First-principles data

Compound  Space group  System  Method  Result  measured
AgAu  I4₁/amd, no. 141  -  HSE12s  cell volume per atom 17.7 Å³ per atom  -
NbCuNi6  Cmmm  at 2 GPa  r2SCAN  computed bandgap energy 0.00 eV  -
CaTlSeCl  R3m  on the lattice of CaTlSeBr  LDA  lowest optical-branch frequency at the BZ center (negative for an imaginary mode) 59.24 cm⁻¹  -
LaNbO4  I41/a  -  HISS+SOC  computed direct gap Eg,dir 6.661 eV  LaNbO4 (monoclinic fergusonite, C2/c): band gap 4.35 eV (powder, UV-vis diffuse reflectance)